formula & symmetry & system & theory & remark & result & measured \\
\hline
(001)-oriented tetragonal Ru₂Al₃ surface & I4/mmm & film 21.4 angstroms in thickness & revPBE & doubtful: it includes the strain energy of another functional's geometry & surface energy 1.20 J/m2 & - \\
orthorhombic CsAlBr₄ & Pnma & - & GGA-PBEsol & - & volume 37.2 A^3/atom & volume 38.05 Å³/atom (293 K, diffraction) \\
tetragonal LiInO₂ & P4/nmm & neutral native Li interstitial (Liᵢ), 32-atom supercell, +1.5% in-plane biaxial strain, (001)-oriented in the ordered crystal's frame, pure-element reservoirs & PET-OMat-S+D3(BJ) (machine-learned potential) & - & energy of formation -1.48 eV & - \\
orthorhombic WCr₃O₈ & Cmmm & neutral Li interstitial (Liᵢ), periodic cell with 24 atoms & GGA-PBE & - & D(E) averaged from about 0.4 eV below to about 0.4 eV above EF 0.270 states/eV per atom; electron spin polarization in an energy window around EF 60.99 %; net spin magnetic moment per cell 16.56 μ_B; maximum atom-resolved spin moment 2.545 μ_B & - \\
In2SbBi & P4mm & - & r²SCAN & - & calculated bandgap energy 0.00 eV & - \\
(112̄0)-oriented O3-NaCoO₂ surface & - & film 8.7 angstroms in thickness & DFT-LDA & - & E_vac − EF 3.66 eV & - \\
AlInN2 & R3m & (11-20) surface, 9.9 Å film & GGA-PBE & - & electron affinity (EA) 4.27 eV & - \\
NiSnBr6 & R3 & sheet, 1 layer & rev-vdW-DF2 & - & ionization potential (IP) 6.53 eV & - \\
trigonal Si₂GeSn & P3m1 & neutral missing Sn atom (VSn), periodic cell with 36 atoms & r²SCAN & - & calculated E_LUMO − E_HOMO 0.000 eV & - \\
tetragonal ZrO₂ & - & neutral native Zr interstitial (Zrᵢ), in the zirconium-rich limit, using a cell of 24 atoms & r²SCAN & - & energy of formation 3.40 eV & - \\
(112̄0)-oriented rhombohedral ZnSnAsSb surface & R3m & film 4.3 angstroms in thickness & PW91 & doubtful: it includes the strain energy of another functional's geometry & surface energy 0.41 J/m2 & - \\
tetragonal BaSrHfZrO₆ & P4/mmm & La dopant on a Zr site (LaZr), sublattice concentration 1/4 & GGA-PBE & doubtful: it includes the strain energy of another functional's geometry & substitution energy 4.84 eV & - \\
triclinic Cd₃Br₄Cl₂ & P1̄ & 2D slab, thickness 1 layer & rev-vdW-DF2 & - & ionization potential (IP) 7.52 eV & - \\
rhombohedral GaAlNAs & R3m & In dopant on an Al site (InAl), sublattice concentration 1/7 & PET-MAD-S 1.6 (machine-learned potential) & - & substitution energy 0.75 eV & - \\
monoclinic Se & C2 & - & PBE+D3(BJ) & doubtful: it relaxed to a cell whose proportions differ from the given one's by over 8% & volume 24.4 A^3/atom & Se (P21/c): volume 30.28 Å³/atom (diffraction) \\
maldonite (Au₂Bi) & - & neutral Au-on-Bi antisite defect (AuBi), periodic cell with 24 atoms & GGA-PBE & - & D(E) averaged from about 0.4 eV below to about 0.4 eV above EF 0.310 states/eV per atom & - \\